DFT results

* ReOs2GaGe4 in #34: r2SCAN meta-GGA volume 15.2 Å³/atom
* PdAu2Si2Se6 in #55: r²SCAN+rVV10 energy of formation -0.34 eV/atom
* ThAl4C4 in P-3m1: HSE06 hybrid DFT theoretical least direct gap 0.98 eV
* MnAl2GeO6 in #146: r²SCAN+U largest atomic moment 4.10 μB, magnetisation 0.00 T, lead of parallel spins over the best other order -4.4 meV per magnetic atom
* Zn2InOF5 in #4: r2SCAN meta-GGA electronic permittivity by r2SCAN 2.77
* CsRbMgGeTe4 in #82: r²SCAN+rVV10 energy of formation -0.83 eV/atom
* TiWC2 in #166: r2SCAN meta-GGA net moment 0.00 μB/atom
* HgIn6Te4 in #2: r²SCAN+rVV10 net moment 0.00 μB/atom
* NaIrSe2 in #164: r²SCAN+rVV10 bulk modulus 69 GPa
* MnFe3O4 in P-1: r²SCAN+U largest atomic moment 4.19 μB, magnetisation 0.14 T, lead of parallel spins over the best other order -36 meV per magnetic atom
* MgCo(CO3)2 in #148: r²SCAN+U theoretical least direct gap 3.81 eV
* Ga3Mo4Se10S in #150: r²SCAN+rVV10 with the gap of HSE06, with independent particles highest principal refractive index at 1550 nm 3.44
* ZnSnN2 in P-4m2: r²SCAN+rVV10 bulk modulus 158 GPa
* K2Mg3Te4 in C222: DD-r²SCANH with spin-orbit coupling excess of the least direct gap over the band gap by DD-r2SCANH 0.19 eV
* HgZn2Se3 in Imm2: HSE06 hybrid DFT theoretical band gap 1.36 eV
* Zr3TiNb4O12N4 in #1: HSE06 hybrid DFT electronic permittivity 6.44, lowest optical vibration at Γ 82 cm⁻¹, highest vibration at Γ, with the longitudinal shift 832 cm⁻¹
* zinc-blende BeS in #216: r²SCAN+rVV10 bulk modulus 99 GPa; vs lab value: bulk modulus = 105 GPa
* half-Heusler TaCoSn in F-43m: r²SCAN+rVV10 volume 17.1 Å³/atom
* TcOsGa2AlGe in #5: r2SCAN meta-GGA energy of formation -0.31 eV/atom
* NbOI2 in #5: G0W0 with spin-orbit coupling theoretical band gap 1.76 eV; vs lab value: NbOI2 (C2): optical gap = 1.74 eV (nanostructure, 100 nm, optical absorption)
* TiVO3 in #148, start: r²SCAN: spin-polarised G0W0@r²SCAN (with PBEsol+U's spin-orbit coupling added) band gap by G0W0 from r2SCAN with spin-orbit coupling 0.89 eV, splitting of the conduction edge between the spins by G0W0 from r2SCAN with spin-orbit coupling 0.00 eV, margin from the conduction edge up to the lowest empty d level by G0W0 from r2SCAN with spin-orbit coupling 0.00 eV
* GeTe in P63mc: r²SCAN+rVV10 energy of formation -0.02 eV/atom; vs lab value: GeTe (R3m): formation enthalpy = -33.5 kJ/mol
* 2H-SiC in #186: r2SCAN meta-GGA largest coupling of a longitudinal thickness vibration 0.2 %, largest longitudinal piezoelectric strain coefficient 0.6 pC/N, largest longitudinal piezoelectric stress coefficient 0.33 C/m², largest transverse coefficient e31,f of a clamped film 0.16 C/m², largest longitudinal piezoelectric voltage coefficient 6.4 mV m/N, largest harvesting figure e31,f²/ε 0.3 GPa
* Bi2MnO4 in #44: r²SCAN+U largest atomic moment 3.99 μB, magnetisation 0.00 T, lead of parallel spins over the best other order -6 meV per magnetic atom
* Ag3Sn5P6 in #217: r²SCAN+rVV10 shear modulus 31 GPa, Young's modulus 79 GPa
* Na9RhSi6O18 in #7: r²SCAN+rVV10 energy of formation -2.46 eV/atom
* CaPtBi in #216: r2SCAN meta-GGA energy of formation -0.84 eV/atom
* YCuGaSi in #63: r2SCAN meta-GGA energy of formation -0.68 eV/atom
* KBa6In2O6 in I4/mmm: DFT (PBEsol) volume 23.0 Å³/atom
* Al2VS4 in #164: r²SCAN+rVV10 volume 19.9 Å³/atom
* Pt2AgCd in I4/mmm, spin-orbit: if heavy: Ziman's formula (on r²SCAN's electron-phonon coupling, with PBEsol's spin-orbit correction) rise of the phonon-limited resistivity with temperature at 300 K in r2SCAN, with any correction for spin-orbit coupling 0.344 % per K
* Tl2PbS2 in #166, temperature: 900, bands: hse06, carriers: holes, doping: 19: strained cells' levels (r²SCAN, without spin-orbit coupling) holes' deformation potential 5.2 eV